{"compound": "SrMg3SiN4", "space_group": "I41/a", "system": "geometry: r2SCAN", "method": "r2SCAN0", "computed band gap [eV]": 4.84, "experiment": "optical gap = 3.9 eV (tetragonal, UCr4C4-type)"}
{"compound": "α-rhodium(III) oxide", "system": "geometry: r2SCAN", "method": "PBEsol with ACBN0's U's", "computed band gap [eV]": 1.53, "experiment": "band gap = 1.4 eV (I)"}
{"compound": "galena (PbS)", "space_group": "Fm-3m", "system": "on the r2SCAN+rVV10 structure", "method": "HISS", "computed band gap [eV]": 0.97, "experiment": "band gap = 0.42 eV (NaCl type)"}
{"compound": "Pb3Bi2S6", "space_group": "Cmcm", "method": "rev-vdW-DF2", "computed band gap [eV]": 0.70}
{"compound": "Ag3VO4", "space_group": "C2/c", "method": "PBE0", "computed band gap [eV]": 3.06}
{"compound": "ThOS", "space_group": "P4/nmm", "system": "on the r2SCAN structure", "method": "HSE06", "computed band gap [eV]": 2.05, "experiment": "band gap = 2.22 eV (single crystal, single-crystal optical absorption)"}
{"compound": "Rb2AgVS4", "space_group": "Fddd", "system": "geometry: r2SCAN-rVV10", "method": "G0W0@r2SCAN, plus r2SCAN's shift by spin-orbit coupling", "computed band gap [eV]": 2.80}
{"compound": "NaCl-type strontium telluride", "method": "r2SCAN", "computed band gap [eV]": 2.14, "experiment": "smallest direct gap = 3.6 eV (optical spectroscopy)"}
{"compound": "calcite-type gallium borate", "space_group": "R-3c", "method": "vdW-DF3-opt2", "computed band gap [eV]": 4.05}
{"compound": "Cs2CdGe3Se8", "space_group": "P212121", "method": "r2SCANh", "computed band gap [eV]": 2.59, "experiment": "band gap = 2.49 eV (orthorhombic)"}
{"compound": "Dy4GaSbS9", "space_group": "Aea2", "method": "vdW-DF2", "remark": "4f levels left out", "computed band gap [eV]": 2.13, "experiment": "band gap = 2.58 eV (orthorhombic)"}
{"compound": "calcite-type vanadium borate", "method": "B3LYP", "computed band gap [eV]": 2.94}
{"compound": "corundum-type Mg4Ta2O9", "space_group": "P-3c1", "system": "on the r2SCAN structure", "method": "HSE06 with spin-orbit coupling", "computed band gap [eV]": 5.92}
{"compound": "buetschliite (K2Ca(CO3)2)", "method": "PBE0", "computed band gap [eV]": 6.95}
{"compound": "CoSb2O6", "space_group": "P42/mnm", "method": "HSEsol", "computed band gap [eV]": 1.96, "experiment": "optical gap = 1.82 eV (powder, UV-visible spectroscopy)"}
{"compound": "Ba5In4Te4S7", "space_group": "Imm2", "method": "rVV10", "computed band gap [eV]": 1.04, "experiment": "band gap = 2.13 eV (optical absorption edge)"}
{"compound": "Ba4Ga4SnSe12", "space_group": "P-421c", "system": "geometry: r2SCAN-rVV10", "method": "mTASK", "computed band gap [eV]": 2.56, "experiment": "band gap = 2.16 eV (tetragonal)"}
{"compound": "NaCeP2Se6", "space_group": "P21/c", "system": "geometry: r2SCAN-rVV10", "method": "mTASK", "computed band gap [eV]": 0.50}
{"compound": "Nd3Ga3Ge2O10S3", "space_group": "P-62c", "system": "geometry: r2SCAN", "method": "r2SCAN0", "remark": "4f levels left out", "computed band gap [eV]": 5.65}
{"compound": "CsBiGeS4", "space_group": "P21/c", "system": "geometry: r2SCAN-rVV10", "method": "r2SCAN0", "computed band gap [eV]": 3.42, "experiment": "CsBiGeS4 (monoclinic): band gap = 2.28 eV"}
{"compound": "potassium hydroxide (KOH)", "space_group": "P21/c", "method": "HSE06", "computed band gap [eV]": 5.48}
{"compound": "Bi2Hg3S2Cl8", "space_group": "C2/m", "method": "rev-vdW-DF2", "computed band gap [eV]": 2.85, "experiment": "band gap = 3.26 eV (optical measurement)"}
{"compound": "CsCl-type thallium bromide", "space_group": "Pm-3m", "method": "vdW-DF2", "computed band gap [eV]": 2.10, "experiment": "band gap = 2.68 eV (cubic, 298 K)"}
{"compound": "titanium trisulfide (TiS3)", "space_group": "P21/m", "system": "geometry: r2SCAN-rVV10", "method": "DD-r2SCANH", "computed band gap [eV]": 1.09, "experiment": "band gap = 1.3 eV"}
{"compound": "tetragonal silver gallium sulfide", "system": "geometry: r2SCAN", "method": "HSE06 with spin-orbit coupling", "computed band gap [eV]": 2.24, "experiment": "band gap = 2.56 eV"}
{"compound": "inverse spinel cobalt gallate", "space_group": "Imma", "system": "r2SCAN+U relaxed structure", "method": "r2SCAN0", "computed band gap [eV]": 3.84, "experiment": "CoGa2O4 (spinel, Fd-3m): optical gap = 3.55 eV (single crystal, pseudo-direct, optical absorption)"}
{"compound": "stibnite-type bismuth sulfide", "method": "r2SCAN-L", "computed band gap [eV]": 1.60, "experiment": "band gap = 1.3 eV (orthorhombic)"}
{"compound": "rhombohedral antimony triiodide", "system": "geometry: r2SCAN-rVV10", "method": "r2SCAN0", "computed band gap [eV]": 3.35, "experiment": "band gap = 2.1 eV (single crystal, 295 K, optical absorption)"}
{"compound": "Pb2V2O5(SeO3)2", "space_group": "P-1", "method": "r2SCAN+rVV10, corrected for spin-orbit coupling", "computed band gap [eV]": 2.57, "experiment": "Pb2V2O5(SeO3)2 (triclinic): band gap = 2.39 eV"}
{"compound": "orthorhombic α-copper(I) thiocyanate", "system": "geometry: r2SCAN", "method": "r2SCANh", "computed band gap [eV]": 3.37, "experiment": "CuSCN (phase not stated): band gap = 3.4 eV"}
{"compound": "triclinic ruthenium tetraphosphide", "method": "r2SCAN0", "computed band gap [eV]": 2.78, "experiment": "band gap = 0.64 eV (h, triclinic, powder, 400 to 550 K, thermal gap, twice the resistivity activation energy, resistivity vs temperature)"}
{"compound": "InI", "space_group": "Cmcm", "system": "on the r2SCAN+rVV10 structure", "method": "HISS", "computed band gap [eV]": 1.53}